DFT results

We ran r²SCAN+U on MoPtO$_{4}$ [P2$_{1}$/c] and found that its atomic volume is 16.3 Å³/atom. We ran r²SCAN+rVV10 on Al$_{7}$Sb$_{2}$Te$_{8}$ [P1] and found that its atomic volume is 31.6 Å³/atom. When Mg$_{5}$TeSe$_{3}$S [R3m] is calculated with HSE06+D3, the atomic volume is 19.8 Å³/atom. We ran r²SCAN on Ga$_{3}$NiYCa [P-4m2] and found that its atomic volume is 20.4 Å³/atom. We ran r²SCAN on TiV3O4 [P-4m2] and found that its atomic volume is 9.7 Å³/atom. We ran GGA-PBEsol on Pt$_{3}$Ir$_{5}$Mo [R-3m] and found that its atomic volume is 14.5 Å³/atom. We ran r²SCAN on delta-molybdenum mononitride [P6$_{3}$mc] (nonmagnetic calculation) and found that its atomic volume is 10.0 Å³/atom. Experimentally, MoN (P63mc) has a volume of 10.01 Å³/atom (diffraction). When Ti$_{12}$K$_{12}$TeS$_{29}$ [C2] is calculated with r²SCANh, the atomic volume is 24.5 Å³/atom. When CoNi2Bi2S2 [I212121] is calculated with r²SCAN+rVV10, the atomic volume is 17.9 Å³/atom. When SnO$_{2}$ (tin dioxide) [P-3m1] is calculated with r²SCAN+rVV10, the atomic volume is 13.2 Å³/atom. Experiment gives SnO2 (P42/mnm) a volume of 11.91 Å³/atom (diffraction). When Ga$_{2}$ZnTi [P4$_{2}$/mmc] is calculated with r²SCAN, the atomic volume is 14.8 Å³/atom. When W$_{4}$VMnSe$_{12}$ [P-6] is calculated with r²SCAN+rVV10, the atomic volume is 20.6 Å³/atom.